{"compound": "ZrTi3Mo2Fe12", "space_group": "P-62m", "method": "r²SCAN", "bulk elastic modulus [GPa]": 155}
{"compound": "iron gallium germanide FeGaGe2", "space_group": "C2/m, No. 12", "method": "r²SCAN", "bulk elastic modulus [GPa]": 73}
{"compound": "CsAsTe", "space_group": "I-4", "method": "r2SCAN+rVV10", "bulk elastic modulus [GPa]": 9}
{"compound": "V2Mn2Fe2GeSi4", "space_group": "Ibam, No. 72", "method": "r²SCAN", "bulk elastic modulus [GPa]": 149}
{"compound": "Fe8O9(OH)6", "space_group": "C2/m", "method": "r2SCAN+U+rVV10", "bulk elastic modulus [GPa]": 102}
{"compound": "Zr3Cd2B4", "space_group": "R3m", "method": "r²SCAN", "bulk elastic modulus [GPa]": 136}
{"compound": "nickel beryllium boride Ni2Be3B", "space_group": "P63/mmc, No. 194", "method": "r²SCAN", "bulk elastic modulus [GPa]": 205}
{"compound": "silver manganese iron oxide AgMnFeO4", "space_group": "P2/m, No. 10", "method": "r2SCAN+U", "bulk elastic modulus [GPa]": 91}
{"compound": "beryllium nitride Be3N2", "space_group": "R-3c, No. 167", "method": "r²SCAN", "bulk elastic modulus [GPa]": 221}
{"compound": "Ba3Fe4Zn2As4P2", "space_group": "I4/mmm, No. 139", "method": "r²SCAN", "bulk elastic modulus [GPa]": 61}
{"compound": "Ba2ZrO3", "space_group": "Immm", "method": "r²SCAN", "bulk elastic modulus [GPa]": 83}
{"compound": "ScGeIF5", "space_group": "Cm", "method": "r2SCAN+rVV10", "bulk elastic modulus [GPa]": 25}
{"compound": "Cr2GeC", "space_group": "R-3m", "method": "r²SCAN", "bulk elastic modulus [GPa]": 133, "experiment": "Cr2GeC (P63/mmc): bulk modulus 169 GPa (powder, synchrotron XRD in a diamond anvil cell to 48 GPa)"}
{"compound": "Ni4Pd3Cu intermetallic", "space_group": "P4/mmm, No. 123", "method": "r²SCAN", "bulk elastic modulus [GPa]": 193}
{"compound": "Y4MnFe2AlO12", "space_group": "P21/c", "method": "r²SCAN", "bulk elastic modulus [GPa]": 191}
{"compound": "chromium nitride CrN", "space_group": "P63/mmc, No. 194", "method": "r²SCAN", "bulk elastic modulus [GPa]": 265, "experiment": "CrN (Pnma): bulk modulus 262 GPa (powder, 295 K, synchrotron XRD in a diamond-anvil cell)"}